Computed values

CoPd5 [P-62m], +2.25% biaxial strain parallel to (10-10), zero out-of-plane strain by LDA => density of states within about 0.2 eV of the Fermi level 1.535 states/eV per atom, spin polarisation near the Fermi level -68.28 %, largest spin moment on one atom 2.134 μB
BaYAu2 [P4/mmm] by AM05 => volume 26.1 Å³/atom
silver(I) oxide (Ag2O) [Fm-3m] by r2SCAN => lattice constant a 5.702 Å, density 8.302 g/cm³, mean distance to the nearest neighbour 2.469 Å, mean distance from Ag to its 4 nearest neighbours 2.469 Å; vs measured: Ag2O (Pn-3m): density = 7.14 g/cm³ (298 K)
L21 Fe2MnGa [Fm-3m] by HSE06 (remark: not the ground state) => computed band gap 0.00 eV
dimanganese nitride (Mn2N) [P63/mmc], (0001) plane strained biaxially by +3.6% by HSE12s => density of states within about 0.2 eV of the Fermi level 0.288 states/eV per atom, energy relative to the unstrained cell 33.62 meV/atom, mean in-plane stress, positive in tension 15.47 GPa
titanium trisulfide (TiS3) [Cmcm], (010) plane strained biaxially by +1.5% by LDA => lowest optical phonon at the zone centre (negative if imaginary) 65.43 cm⁻¹
monoclinic As2Se3 [P21/c], +2.25% biaxial strain in the (010) plane by rVV10 => energy relative to the unstrained cell 5.383 meV/atom, mean in-plane stress, positive in tension 1.385 GPa
Hf2TaCN2 [I4mm] by vdW-DF-cx => density of states within about 0.2 eV of the Fermi level 0.266 states/eV per atom
Sc2AsSe [R-3m] by LDA => volume 19.3 Å³/atom
KZnSO4F [C2/c] by PBEsol+D3 => volume 12.7 Å³/atom
TiGe2 [I4/mmm] by r2SCAN => formation energy -0.21 eV/atom
Ga2BN2As [Imm2] by HSE06 => computed band gap 1.57 eV
Ti2S [P63/mmc], on the lattice of Ti2Se by r2SCAN => lowest optical phonon at the zone centre (negative if imaginary) 108.0 cm⁻¹
MgZn2S3 [P3m1], at 0.5 GPa by r2SCAN => change in volume -0.679 %
ordered In0.2Ga0.8Sb [R3m] by PET-OMAD-S (machine-learned potential) (remark: without LO-TO splitting) => highest zone-center phonon frequency 213 cm-1
Al2NP [Pmn21] by PBEsol (remark: without LO-TO splitting) => highest zone-center phonon frequency 621 cm-1
Fr2AgScBr2Cl4 [I4/mmm] by r2SCAN (remark: without LO-TO splitting) => highest zone-center phonon frequency 279 cm-1
L12 NiAu3 [Pm-3m] by r2SCAN (remark: doubtful) => density of states within about 0.2 eV of the Fermi level 0.610 states/eV per atom, mean Fermi velocity 4.684 10⁵ m/s
Ba2Sb2O2Te3 [C2/m] by PBEsol (remark: doubtful) => static dielectric constant 53.6
LaRh2P2 [I4/mmm] by r2SCAN (remark: without LO-TO splitting) => highest zone-center phonon frequency 346 cm-1
InGa3Al2Sb6 [P3m1] by r2SCAN => computed smallest direct gap 0.208 eV
scheelite-type yttrium arsenate [I41/a] by PBEsol => volume 11.6 Å³/atom; vs measured: YAsO4 (I41/amd): volume = 12.40 Å³/atom (diffraction)
InGaAl4P2As4 [Cm], lattice fixed to that of InGaAl4P2Sb4 by r2SCAN (remark: without LO-TO splitting) => highest zone-center phonon frequency 344 cm-1
In3BP3Sb [Amm2] by PET-MAD-S 1.6 (machine-learned potential) => lowest optical phonon at the zone centre (negative if imaginary) 54.89 cm⁻¹, mean lattice thermal conductivity at 300 K 20.64 W/(m K), mean lattice thermal conductivity at 300 K with a single isotope of each element 20.77 W/(m K)